Calculated properties

Formula; Symmetry; System; Method; Result; experimental value
Sc2CI2; P-3m1; -; DFT-HSE06; computed least direct gap 1.97 eV; -
SrCaTe2O6; P-1; -; DFT-r2SCAN; magnetic moment 0.00 μB per atom; -
RbSeO2F; P21/m; -; DFT-r2SCAN; "highest vibration at Γ, without the longitudinal shift 908 cm⁻¹; strongest Raman line between 120 and 400 cm⁻¹ 392 cm⁻¹; scattering efficiency of the strongest Raman line between 120 and 400 cm⁻¹ 221.8 10⁻⁹ per cm and steradian; scattering efficiency of all the Raman lines between 120 and 400 cm⁻¹, longitudinal ones aside 306.9 10⁻⁹ per cm and steradian; share of the strongest Raman line between 120 and 400 cm⁻¹ in the spectrum's area 43 %"; -
WSeBr4; Cm; -; DFT-HSE06; computed band gap 1.23 eV; -
BaH2SiP4O14; P-1; -; DFT-r2SCAN; volume 11.7 Å³ per atom; volume 11.63 Å³/atom (diffraction)
Na4SnSb3; Pmm2; -; r²SCAN+rVV10; formation energy -0.39 eV per atom; -
K2HfAs2O6; R-3m; -; r²SCANh; computed band gap 4.63 eV; -
chalcopyrite ZnGeP2; I-42d; -; DFT-r2SCAN; formation energy -0.29 eV per atom; formation enthalpy -96.7 kJ/mol, or -0.251 eV/atom
NiOsSb4; P2/m; temperature: 300; Boltzmann equation in PET-OMat, on a structure that the potential relaxed and DFT didn't; "share of the lattice thermal conductivity that is tunnelling between modes at 300 K by the Boltzmann equation in a learned potential 1 %; share of the heat-carrying phonons' scattering that is by four-phonon collisions at 300 K by the Boltzmann equation in a learned potential 5 %; free path beyond which half of the heat is carried at 300 K by the Boltzmann equation in a learned potential 48.8 nm"; -
Ti3O2S4; C2/m; -; DFT-HSE06; computed band gap 1.09 eV; -
LaCuTeSe; Pmmn; -; DFT-r2SCAN; volume 26.9 Å³ per atom; -
Mg2PdAg; Fm-3m; -; DFT-PBEsol; resistivity at 300 K of a square wire 8 nm wide 13.3 μΩ cm; -
ZrTiO4; Pca21; -; DFT-r2SCAN; static dielectric constant 35.9; ZrTiO4 (disordered (high-temperature form), Pbcn): static permittivity 43.8 (ceramic, at 8.2 GHz, 96% dense, quenched, cation-disordered)
TiGe; Pnma; -; DFT-r2SCAN; magnetic moment 0.00 μB per atom; -
KCaPt2P2; P-6m2; -; DFT-PBE; formation energy -0.85 eV per atom; -
Sn2SbCl; R-3m; -; DFT-r2SCAN; "density 5.44 g/cm³; energy above competing phases 132 meV/atom; cohesive energy 2.90 eV/atom; states at Fermi level 0.02 per eV per atom"; -
NaLaNb4O12; Pm; -; DFT-r2SCAN; formation energy -3.02 eV per atom; -
K3Nb3O6(BO3)2; P31m; -; DFT-r2SCAN; "density 3.82 g/cm³; energy above competing phases -10 meV/atom; cohesive energy 6.14 eV/atom"; -
LuOI; P4/nmm; -; DFT-r2SCAN; "hole mass in the heaviest direction 4.69 mₑ; holes' distance to the next band at their edge 0.21 eV; electrons' least distance to the next band, among the states near their edge 0.00 eV; holes' least distance to the next band, among the states near their edge 0.00 eV; mean hole mass within the layers in r2SCAN 0.47 mₑ"; -
SrPtSi3; I4mm; -; DFT-r2SCAN; formation energy -0.69 eV per atom; -
Hf2SbN2; P-3m1; wavelength: 633, thickness: 10; DFT-r2SCAN; "chroma C* 7; share of sunlight that a flat surface absorbs 57 %; share of daylight that a film 10 nm thick passes 52 %; width of the hyperbolic range of photon energy 0.56 eV"; -
NaAl(PO4)F; C2/c; -; DFT-r2SCAN; volume 10.2 Å³ per atom; volume 10.22 Å³/atom (diffraction)
La2Ru3Sn; R-3m; -; DFT-PBEsol; volume 19.7 Å³ per atom; -
Ni4AlB4; Immm; -; PBEsol, quasi-harmonic to first order; "mean linear thermal expansion at 300 K by PBEsol 10.5 10⁻⁶/K; mean linear thermal expansion from 300 to 1000 K by PBEsol 12.2 10⁻⁶/K; mean Grüneisen parameter at 300 K by PBEsol 1.90; thermal pressure coefficient at 300 K by PBEsol 7.06 MPa/K"; -